Q: What does PBE0 give for orthorhombic Cd₂PbF₆ in No. 71?
A: The mean atomic volume is 14.6 Å^3/atom.

Q: What does r2SCAN give for PaNpO2F6 in R-3?
A: The mean atomic volume is 13.1 Å^3/atom.

Task: estimate the r2SCAN result for VMoF6 in R-3.
Answer: mean atomic volume 13.1 Å^3/atom

Task: estimate the r2SCAN+rVV10 result for monoclinic SnCsBr₃ in No. 12.
Answer: mean atomic volume 37.3 Å^3/atom

Q: What does r2SCAN+U give for fluorite-type MnF₂?
A: The mean atomic volume is 11.6 Å^3/atom.
Measurements on MnF2 (P42/mnm) find a volume of 13.11 Å³/atom (diffraction).

Q: What does r2SCAN+rVV10 give for monoclinic VAgCl₆ in No. 15?
A: The mean atomic volume is 24.1 Å^3/atom.

Task: estimate the r2SCAN result for LaPtIn2 in Cmcm.
Answer: mean atomic volume 24.9 Å^3/atom

Q: What does r2SCAN give for cubic AgNaK₂F₆ in No. 225?
A: The mean atomic volume is 15.3 Å^3/atom.

Task: estimate the PBEsol result for ferroelectric CsH₂AsO₄.
Answer: mean atomic volume 15.7 Å^3/atom
In experiments on it, the volume is 15.72 Å³/atom (diffraction).

Q: What does r2SCAN give for tetragonal TiCaSr₃O₆ in No. 107?
A: The mean atomic volume is 14.7 Å^3/atom.

Q: What does PBE give for cubic ScLaO₃?
A: The mean atomic volume is 13.5 Å^3/atom.
Measurements on ScLaO3 (Pnma) find a volume of 13.31 Å³/atom (diffraction).

Q: What does r2SCAN+rVV10 give for orthorhombic PbTl₂O₂ in No. 62?
A: The mean atomic volume is 22.9 Å^3/atom.

Task: estimate the r2SCAN result for tetragonal Bi₂MnMgBa in No. 119.
Answer: mean atomic volume 31.3 Å^3/atom

Task: estimate the r2SCAN+rVV10 result for orthorhombic AcLaS₃ in No. 62.
Answer: mean atomic volume 26.3 Å^3/atom

Q: What does r2SCAN+U+rVV10 give for brownmillerite Co₂Sr₂O₅ in No. 62?
A: The mean atomic volume is 12.9 Å^3/atom.
Experiment gives Co2Sr2O5 (Ima2) a volume of 13.36 Å³/atom (diffraction).

Q: What does r2SCAN give for VO2(M1) in P21/c?
A: The mean atomic volume is 9.7 Å^3/atom.
As measured, it has a volume of 9.84 Å³/atom (diffraction).